First-principles data

VPt3SSe7 in P3m1, trigonal by PBE+D3(BJ) => volume 19.7 Å³/atom
Na2TiMoO6 in R3, -3% biaxial strain in the (0001) plane by DFT (PBEsol) => volume 10.8 Å³/atom
4H-SiC in P63mc, hexagonal, started as P63mc by WC (remark: doubtful: it includes the strain energy of another functional's geometry) => energy relative to the R3m structure -0.36 meV/atom
Lu2Co3Si5 in Ibam by DFT (PBE) => volume 14.4 Å³/atom
KInP2S7 in C2, monoclinic by optB88-vdW => mean electron mass 1.18 m_e
Na2O in Fm-3m, -2.4% uniaxial strain along [111] by PET-OMat-S+D3(BJ) (machine-learned potential) => energy relative to the unstrained cell 1.755 meV/atom, uniaxial stress, positive in tension -1.726 GPa
TaGeSi in Fdd2, orthorhombic by r2SCAN meta-GGA => volume 15.4 Å³/atom
ZrVSe4 in P4/mmm, tetragonal by PW91 => net moment 0.32 μB/atom
In4PBi3 in Amm2, +0.5% uniaxial strain along [010] by DFT-LDA => volume 26.3 Å³/atom
Zr2GaSi3 in C2/m, monoclinic by WC => density of states within about 0.4 eV of the Fermi level 0.293 states/eV per atom
ordered GaSe0.5S0.5 in P-3m1, trigonal by PBE+D3(BJ) => energy of formation -0.63 eV/atom
ordered Ga0.25Al0.75N in Pm, monoclinic, -1% biaxial strain in the (010) plane by DFT (PBEsol) => static permittivity 9.0
MgTlH3 in Pm-3m, cubic by PET-OMAD-S (machine-learned potential) => volume 12.6 Å³/atom
TaPbS2 in P63/mmc, -2.4% biaxial strain in the (0001) plane by DFT (PBEsol) => density of states within about 0.2 eV of the Fermi level 0.351 states/eV per atom
RuCu2Al in R-3m, rhombohedral by PW91 => density of states within about 0.2 eV of the Fermi level 0.608 states/eV per atom
ordered Sn0.25Ge0.375Si0.375 in Cm, monoclinic, +1% uniaxial strain along [100] by DFT (PBE) => volume 25.5 Å³/atom
PdNi3Ge2Si2 in Pm, monoclinic by MACE-MPA-0 (machine-learned potential) => energy of formation -0.40 eV/atom
high quartz (SiO2), +1.6% biaxial strain in the (0001) plane by PBE+D3 => computed band gap 5.59 eV; vs observed: unstrained SiO2 (phase not stated): band gap 9.0 eV (300 K)
ordered Ge0.75Si0.25 in P3m1, trigonal, +1.5% biaxial strain in the (0001) plane by DFT (PBEsol) => lowest optical phonon at the zone centre (negative if imaginary) 49.53 cm⁻¹
pyrite-type RuS2, -4.5% uniaxial strain along [111], other dimensions held by DFT (PBE) => mean electron mass 0.35 m_e
Cs3CuS in P63/mmc, hexagonal by SevenNet-l3i5 (machine-learned potential) (remark: doubtful: it relaxed to a cell whose proportions differ from the given one's by over 8%) => elastic constant C11 8.26 GPa, elastic constant C12 3.73 GPa, elastic constant C13 -2.92 GPa, elastic constant C33 12.90 GPa, elastic constant C44 -1.27 GPa
SnGeSbGaS5 in P3m1, trigonal by rVV10 => density 4.428 g/cm³, mean distance to the nearest neighbour 2.688 Å, lattice constant a 3.882 Å, lattice constant c 15.61 Å, mean distance from the S site to its first shell of neighbours 2.766 Å
CuGaO2 in Cmmm, orthorhombic, started as Cmmm (form 1) by PBE+D3(BJ) (remark: doubtful) => density of states within about 0.2 eV of the Fermi level 0.255 states/eV per atom
TiTaCo6 in P4/mmm, tetragonal, +3.38% shear strain between [110] and [001] by DFT-LDA => density of states within about 0.2 eV of the Fermi level 1.124 states/eV per atom, energy relative to the unstrained cell 7.413 meV/atom, shear stress 6.353 GPa
Ag3Al4 in I4/mmm, tetragonal by DFT (PBEsol) => volume 16.3 Å³/atom
CoNiGeSi in P21, monoclinic, +1.2% uniaxial strain along [100] by DFT-LDA => density of states within about 0.2 eV of the Fermi level 0.484 states/eV per atom
GeTi3O8 in P312, trigonal, -3% uniaxial strain along [0001] by rigid-ion Morse (force field) (remark: doubtful) => lowest optical phonon at the zone centre (negative if imaginary) -33.67 cm⁻¹
Ga2Al2SiO8 in Cm, -0.75% biaxial strain in the (001) plane by mBJ => mean electron mass 0.44 m_e
Pt2InP in Pmn21, orthorhombic, +1% uniaxial strain along [001] by DFT (PBEsol) => computed band gap 0.00 eV
Ta2S5 in C2/m, monoclinic by DFT (PBE) => lowest optical phonon at the zone centre (negative if imaginary) -79.48 cm⁻¹
galena (PbS) by vdW-DF2 => volume 29.7 Å³/atom; vs observed: volume 25.86 Å³/atom (120 K, diffraction)
BaAu4Bi2 in R-3m, rhombohedral, -1% biaxial strain in the (0001) plane by DFT (PBE) => strain normal to the (0001) plane 1.341 %